compound & symmetry & case & functional & remark & result & observed \\
\hline
Sc$_2$PdAu & No. 123 & Hf$_\text{Sc}$ defect, 1 of 16 replaced & PET-OMAD-S (machine-learned potential) & - & substitution energy E$_{sub}$ 0.62 eV & - \\
Ca$_5$In & No. 123 & In$_\text{i}^{0}$ defect, calcium-rich, 24 atoms/cell & r2SCAN & - & defect formation energy 1.12 eV & - \\
La5Ag2Sn & I4/mcm & K substituting for La (12-fold site), 1 in 20 & HSE06 & - & density of states within about 0.4 eV of the Fermi energy 0.955 states/eV per atom & - \\
Pd$_7$Cu$_3$ & No. 12 & - & r²SCAN+SOC & - & density of states within about 0.4 eV of the Fermi energy 0.966 states/eV per atom & - \\
Al2Cu & P21/m & (010) surface, 7.0 Å film & r2SCAN & - & work function 4.20 eV & - \\
SrPdNiAl5 & Imm2 & (010) surface, 10.8 Å film & r2SCAN & - & mean nearest-neighbour distance 2.520 Å; film thickness measured between the outermost atomic centers 9.789 Å; smallest interatomic separation 2.257 Å & - \\
Sn$_2$TiO$_4$ & No. 135 & Ge$_\text{Ti}$ defect, 1 of 4 replaced & PBEsol & - & calculated largest spacing between adjacent energy levels near the Fermi level 0.982 eV; calculated HOMO-LUMO gap 0.982 eV & Sn2TiO4 (P42/mbc): optical gap = 1.5 eV (roughly, the onset of the photovoltage, at an unstated temperature, by surface photovoltage spectroscopy, on a powder) \\
Hf$_2$ZrRhAu$_2$Al$_3$ & No. 38 & - & HSE06 & - & calculated E$_g$ 0.00 eV & - \\
BaGa2Ge2 & P-3m1 & (10-11) surface, 10.0 Å film & LDA & - & density of states within about 0.2 eV of the Fermi energy 0.128 states/eV per atom & - \\
lautite (CuAsS) & Pnma & - & vdW-DF3-opt2 & doubtful: it includes the strain energy of another functional's geometry & heat of formation -0.22 eV per atom & formation enthalpy = -64.3 kJ/mol (at 298 K, by electromotive force measurements) \\
RbNbI$_5$Cl & No. 1 & - & PET-OMAD-S (machine-learned potential) & - & aggregate shear-wave velocity V$_S$ 0.867 km/s; θ$_D$ from the mean sound velocity 86.23 K & - \\
V$_7$Zn & No. 166 & Vac$_\text{V}^{0}$ defect (next to 13 V and 1 Zn), simulation box of 32 atoms & HSE06 & - & density of states within about 0.4 eV of the Fermi energy 0.835 states/eV per atom & - \\
CdZn$_2$S$_3$ (10$\bar{1}$0) & No. 157 & film 11.7 angstroms in thickness & HSE06 & - & calculated smallest direct gap 3.146 eV & - \\
SrGe$_2$O$_5$ & No. 2 & - & evGW0@r²SCAN & - & median optical excitation energy 12.72 eV & - \\
Cd$_4$HgS$_5$ & No. 44 & - & MS2 & doubtful: it includes the strain energy of another functional's geometry & heat of formation -0.51 eV per atom & - \\
SrZrCu$_{10}$ & No. 47 & H$_\text{i}^{0}$ defect, simulation box of 24 atoms & vdW-DF-cx & - & density of states within about 0.4 eV of the Fermi energy 0.488 states/eV per atom & - \\
MgY4AuZn2 & R-3m & - & r²SCAN+rVV10 & - & density of states within about 0.4 eV of the Fermi energy 0.683 states/eV per atom & - \\
Ti$_2$Sn$_2$S$_5$Se$_3$ & No. 8 & V$_\text{S}^{0}$ defect (site 3 of 4), simulation box of 24 atoms & r2SCAN & - & average outward displacement of the defect's nearest neighbors 0.232 Å; max. displacement of host atoms 0.386 Å & - \\
InAl$_5$N$_4$P$_2$ & No. 8 & Ge$_\text{Al}$ defect (site 3 of 5), 1 of 15 replaced & LDA & - & density of states within about 0.4 eV of the Fermi energy 0.058 states/eV per atom & - \\
Sc$_2$In$_3$AlN$_6$ & No. 10 & P$_\text{N}$ defect (next to 2 Al, 3 In and 1 Sc), 1 of 12 replaced & HSE06 & - & calculated largest spacing between adjacent energy levels near the Fermi level 1.025 eV; calculated HOMO-LUMO gap 1.025 eV & - \\
Nb$_2$WS$_6$ & No. 12 & freestanding sheet, 2 monolayers & r²SCAN+rVV10+SOC & - & calculated E$_g$ 0.00 eV & - \\
Ge$_3$Se$_4$ (110) & No. 12 & film 14.3 angstroms in thickness & HSE06 & - & work function 5.17 eV & - \\
Zn$_5$SSe$_3$Te & No. 8 & Te$_\text{Se}^{0}$ defect (site 2 of 3), 30-atom cell, μ$_i$ = μ$_i$(pure element) & r²SCAN+SOC & doubtful: it includes the strain energy of another functional's geometry & defect formation energy 0.75 eV & - \\
CdHg$_3$ZnTe$_5$ (11$\bar{2}$0) & No. 160 & film 9.1 angstroms in thickness & HSE06 & - & calculated E$_g$ 1.63 eV & - \\
La$_8$P$_3$NTe$_4$ & No. 166 & - & r2SCAN & - & a 8.577 Å; cell length c 22.27 Å & - \\
La3IrNi2Zn3 & P-62m & (10-10) surface, 6.2 Å film & PBEsol & - & work function 2.75 eV & - \\
Mg$_3$Y$_3$Hg$_3$Tl$_2$In & No. 44 & - & PBEsol & - & atomic volume 23.1 Å3/atom & - \\
Hf$_2$InB$_2$ & No. 65 & - & r2SCAN & - & density of states within about 0.2 eV of the Fermi energy 0.284 states/eV per atom & - \\
orthorhombic NaSnBr3 & Cmc21, #36 & isolated sheet, thickness of 2 layers & HISS & - & E$_{vac}$ − E$_{VBM}$ 7.06 eV & - \\
In$_7$P$_2$Sb$_5$ & No. 8 & V$_\text{Sb}^{0}$ defect (site 1 of 5), 42-atom cell, μ$_i$ = μ$_i$(pure element) & vdW-DF-cx & doubtful: it includes the strain energy of another functional's geometry & defect formation energy 1.64 eV & - \\
Sn$_4$GeSe$_5$ (110) & No. 79 & film 13.1 angstroms in thickness & PBEsol & - & calculated smallest direct gap 0.578 eV & - \\
GaAl$_3$N$_3$P & No. 38 & V$_\text{P}^{0}$ defect, simulation box of 64 atoms & LDA & doubtful: the moment doesn't fit the electron count, so bands are partly filled on this k-mesh & net spin magnetic moment per cell 0.753 μ_B; largest on-site spin moment 0.108 μ_B & - \\